Computed values

| compound | symmetry | case | functional | remark | result | experimental value |
|---|---|---|---|---|---|---|
| Ir5Ge2Si3 | P4/mmm | in the unit cell of Co5Ge2Si3 | GGA-PBE | - | density of states N(E) averaged over approximately EF ± 0.2 eV 0.656 states/eV per atom | - |
| Sn4PtS2Se8 | P-3m1 | at 6 GPa | PBE+D3(BJ) | - | atomic volume 21.1 Å^3/atom | - |
| Li2CrSe2 | P-4m2 | - | WC | - | lowest zone-center optical phonon frequency (negative if imaginary) 88.79 cm-1 | - |
| BiPd | P63/mmc | - | PET-OMat-S (machine-learned potential) | - | atomic volume 23.3 Å^3/atom | volume 22.04 Å³/atom (diffraction) |
| AlIn3Sb3As | Pmmm | +1.6% uniaxial deformation along [100] | GGA-PBE | - | atomic volume 26.5 Å^3/atom | - |
| TiFeLa2O6 | P4/mmm | in the unit cell of La2FeAlO6 | GGA-PBE | doubtful | density of states N(E) averaged over approximately EF ± 0.2 eV 0.371 states/eV per atom; spin polarization ratio near the Fermi energy -26.49 %; maximum local spin moment 2.205 μB | - |
| lithium ferrophosphate | Fdd2 | - | PBE+D2 | - | maximum local spin moment 3.295 μB | LiFePO4 (Pnma): ordered moment 4.09 μB (for Fe) |
| Ca3SbN | Pm-3m | -2% uniaxial strain along [110] | PW91 | - | calculated bandgap energy 0.35 eV | - |